Computed values

Formula & Symmetry & System & observed & Method & B$_{0}$ [GPa] \\
\hline
O$_{6}$PbTeZn & P4$_{2}$nm, tetragonal & - & - & r²SCAN+rVV10 & 169 \\
Ba$_{2}$MnO$_{6}$Ti & Fm$\bar{3}$m, cubic & - & - & r²SCAN+U & 176 \\
Ca$_{2}$FeN$_{2}$ & C2/m, monoclinic & - & - & r2SCAN & 80 \\
Be$_{3}$NiRu$_{2}$ & P6$_{3}$/mmc, hexagonal & - & - & r2SCAN & 223 \\
K$_{2}$Se$_{5}$Tl$_{8}$ & C2, monoclinic & - & - & r²SCAN+rVV10 & 18 \\
NaF2 & C2/m & - & - & r²SCAN+rVV10 & 40 \\
C$_{3}$TiV$_{2}$ & P6$_{3}$/mmc, hexagonal & - & - & r2SCAN & 297 \\
B$_{7}$CLa & P$\bar{3}$m1, trigonal & - & - & r2SCAN & 186 \\
AlBeIrRh & I4/mmm, tetragonal & - & - & r2SCAN & 236 \\
Al$_{2}$CGd$_{3}$N$_{3}$ & R3m, rhombohedral & - & - & r2SCAN & 138 \\
BaF$_{6}$Re & R$\bar{3}$m, rhombohedral & - & - & r2SCAN & 58 \\
Ca$_{3}$In$_{3}$IrPd$_{2}$ & P$\bar{6}$2m, hexagonal & nonmagnetic calculation & - & r2SCAN & 76 \\
B$_{6}$HfLuTa & P6/mmm, hexagonal & - & - & r2SCAN & 252 \\
colquiriite-type AlF$_{6}$LiSr & - & - & - & r²SCAN+rVV10 & 69 \\
B$_{2}$WY & Pnma, orthorhombic & - & - & PBE & 189 \\
C$_{5}$Mo$_{5}$Re$_{2}$ & P$\bar{6}$m2, hexagonal & - & - & r2SCAN & 358 \\
FMgO$_{3}$P & R$\bar{3}$, rhombohedral & - & - & r²SCAN+rVV10 & 46 \\
BaGaIn & P6$_{3}$mc, hexagonal & - & - & r2SCAN & 34 \\
Nb$_{3}$Rb$_{2}$Re$_{3}$Te$_{6}$ & P$\bar{6}$, hexagonal & - & - & r2SCAN & 28 \\
CdEuInLi & F$\bar{4}$3m, cubic & - & - & r2SCAN & 42 \\
InLaRh & P$\bar{6}$2m, hexagonal & nonmagnetic calculation & - & r2SCAN & 91 \\
FK$_{2}$Nb$_{2}$O$_{5}$ & P4/mmm, tetragonal & - & - & r2SCAN & 175 \\
Cu$_{3}$GaSr$_{2}$ & P6/mmm, hexagonal & - & - & r2SCAN & 49 \\
Eu$_{2}$MgPd$_{2}$ & Immm, orthorhombic & - & - & PBE & 53 \\
SrCa(CO3)2 & R-3 & - & - & r2SCAN & 75 \\
Th$_{2}$Zn & I4/mcm, tetragonal & - & - & r2SCAN & 69 \\
BeLiN & R3m, rhombohedral & - & - & r²SCAN+rVV10 & 117 \\
AuBiSr$_{2}$ & Fm$\bar{3}$m, cubic & nonmagnetic calculation & - & r²SCAN+rVV10 & 41 \\
VBO4 & I41/amd & - & - & r2SCAN & 280 \\
CrAlSi & P4/nmm & - & - & r2SCAN & 165 \\
beta-MoB2 & R-3m & - & bulk modulus = 296 GPa (powder, synchrotron XRD in diamond anvil cell) & PBE & 300 \\
As$_{3}$TlZn$_{4}$ & P4/mmm, tetragonal & - & - & r²SCAN+rVV10 & 47 \\